Computed values

rhombohedral TaHfCN in #160 | PBEsol | density: 14.26 g/cm³ | mean distance to the nearest neighbour: 2.219 Å | lattice constant a: 3.163 Å | lattice constant c: 15.54 Å | mean distance from the Hf site to its 6 nearest neighbours: 2.257 Å
monoclinic GeSiN2O in #4, ε_biax = -2% in the (100) plane | PBE | lattice constant a: 5.448 Å | lattice constant b: 4.926 Å | lattice constant c: 5.320 Å | density: 3.754 g/cm³ | mean distance to the nearest neighbour: 1.701 Å | shortest distance from O to its first shell of neighbours: 1.639 Å
orthorhombic As in #64 | PBE+D3(BJ) (remark: without LO-TO splitting) | highest zone-center phonon: 252 cm⁻¹; vs expt.: highest zone-centre phonon = 257.9 cm⁻¹ (orthorhombic black-phosphorus type, polarised Raman spectroscopy)
rhombohedral K2ClI in #166 | RPBE | calculated band gap: 3.89 eV
trigonal Al2BN3 in #156 | HSE06@PBE | calculated smallest direct gap: 5.917 eV
hexagonal TiGe in #194 | LDA (remark: without LO-TO splitting) | highest zone-center phonon: 340 cm⁻¹
monoclinic SnSiO4 in #9, shear strain of +5.4% between the [010] and [001] directions | PBE | energy relative to the unstrained cell: 2.404 meV/atom | shear stress: 0.770 GPa
rock-salt TiN in Fm-3m | PBE | density of states within about 0.2 eV of the Fermi level: 0.428 states/eV per atom | mean Fermi velocity: 6.972 10⁵ m/s
NiAg3 in Pnnm | PET-OMat-S (machine-learned potential) | bulk modulus: 107 GPa
rhombohedral Zr2Nb2WC5 in #166 | PBE | density of states within about 0.2 eV of the Fermi level: 0.318 states/eV per atom
tetragonal AlSb in #129 | r²SCAN (remark: doubtful) | density of states within about 0.2 eV of the Fermi level: 0.531 states/eV per atom | mean Fermi velocity: 8.692 10⁵ m/s
trigonal Ga2CS in #156, ε_biax = +1% in the (0001) plane | r²SCAN | volume: 16.4 Å³ per atom
B1 LaAs | PBEsol | formation energy: -1.56 eV per atom; vs expt.: formation enthalpy = -73 kcal/mol, or -1.58 eV/atom (NaCl structure)
H4CaMgO4 in C2/m | LDA+U | volume: 8.6 Å³ per atom
rhombohedral CdZnNI in #160 | SevenNet-0 (machine-learned potential) | elastic constant C11: 69.30 GPa | elastic constant C12: 55.16 GPa | elastic constant C13: 3.75 GPa | elastic constant C33: 11.56 GPa | elastic constant C44: -0.43 GPa
tetragonal OsCu3 in #123 | PBE | volume: 12.7 Å³ per atom
theta-CuGa2, under uniaxial strain of +1.5% in the [110] direction | CHGNet 0.3.0 (machine-learned potential) | energy relative to the unstrained cell: 0.319 meV/atom | uniaxial stress, positive in tension: 0.359 GPa
orthorhombic TiSiO4 in #65, under uniaxial strain of +3% in the [001] direction | PBEsol (remark: doubtful) | static dielectric constant: 101.8; vs expt.: Ti0.5Si0.5O2 (alloy): static permittivity = 23 (sol-gel film calcined at 600 C, 0.5 kHz to 13 MHz, approximate)
trigonal SiGe in #156 | PBEsol (remark: doubtful: the gap is so narrow that the bands may be inverted) | electron effective mass: 0.25 electron masses
Cd2SSe in P3m1, +0.75% uniaxial strain along [0001] | PBE | lattice constant a: 4.281 Å | lattice constant c: 7.059 Å | density: 4.978 g/cm³ | mean distance to the nearest neighbour: 2.603 Å | shortest distance from Se to its first shell of neighbours: 2.660 Å | longest distance from Se to its first shell of neighbours: 2.696 Å
Ir2GeSi2 in I4/mmm, +1.5% biaxial strain in the (001) plane | revPBE | density of states within about 0.2 eV of the Fermi level: 0.429 states/eV per atom
monoclinic Ag3SnP7 in #11, ε_biax = +3% in the (001) plane | PBEsol | electron effective mass: 0.29 electron masses
LiZr2NiIn in Cmmm | PBE | formation energy: -0.23 eV per atom
triclinic ScInSiGeO7 in #1, ε_biax = -2.4% in the (001) plane | SevenNet-0 (machine-learned potential) | energy relative to the unstrained cell: 9.210 meV/atom | mean in-plane stress, positive in tension: -4.941 GPa